GaBN2 (Pmm2), at 3 GPa by r²SCAN+rVV10 => average volume per atom 10.5 Å3/atom
SnBiInTe4, sheet, +0.75% biaxial strain in its plane by PBE => computed electronic band gap 0.35 eV
CuNiAl (Pmmm) by PBE => average volume per atom 14.5 Å3/atom
Pb3GeSSe2Te, freestanding sheet by HSEsol => computed electronic band gap 1.56 eV
CoNi2Al3 (P2/m) by PET-OMat-S (machine-learned potential) => arithmetic mean of the Voigt and Reuss shear moduli 69.53 GPa, polycrystalline Young's modulus (Hill) 182.2 GPa, max. Γ phonon freq. (computed cell) 357.8 cm-1, energy relative to the P21/m ordering 1.602 meV/atom
Ag2GaSn (P-6m2) by PBE => average volume per atom 20.5 Å3/atom
InGaPSb (R3m) by MACE-MPA-0 (machine-learned potential) (remark: without LO-TO splitting) => highest Γ-point phonon frequency 318 cm-1
ZnSnGe2O4 (I4mm) by r²SCAN+rVV10 (remark: doubtful: it includes the strain energy of another functional's geometry) => ΔEf -1.31 eV per atom
NiBNP (P-6m2), +2.4% biaxial strain in the (0001) plane by rev-vdW-DF2 (remark: doubtful) => average Fermi velocity 2.698 10⁵ m/s
Pt2Si (diplatinum silicide) (P63/mmc), at 20 GPa by PBEsol => average volume per atom 13.4 Å3/atom [measured: Pt2Si (I4/mmm) at ambient pressure: volume 15.49 Å³/atom (diffraction)]
V4P2O (P-6m2) by PBE => density of states N(E) averaged over approximately EF ± 0.2 eV 1.186 states/eV per atom
Y2In5N7 (R-3m) by PBE (remark: doubtful: it includes the strain energy of another functional's geometry) => ΔEf -0.27 eV per atom
Nb2AsP (Imm2), -0.5% uniaxial strain along [100] by PBE => lattice parameter along the a axis 3.368 angstrom, lattice constant b 3.439 angstrom, cell parameter along the c axis 11.62 angstrom, mass per unit volume 7.199 g/cm³, mean nearest-neighbour distance 2.564 angstrom, minimum distance from As to its nearest neighbors 2.612 angstrom
TiPtS4 (P2/m) by PET-OMat-S+D3(BJ) (machine-learned potential) => average volume per atom 18.4 Å3/atom
SnAl2GeO6 (R3), +1.2% biaxial strain in the (0001) plane by PBE0@PBE => computed electronic band gap 3.04 eV
AsBNP (P3m1) by PBE+D4 (remark: doubtful: the cell is unstable against strain in DFT) => elastic constant C11 102.0 GPa, elastic constant C12 14.81 GPa, elastic constant C13 59.18 GPa, elastic constant C33 78.86 GPa, elastic constant C44 -55.42 GPa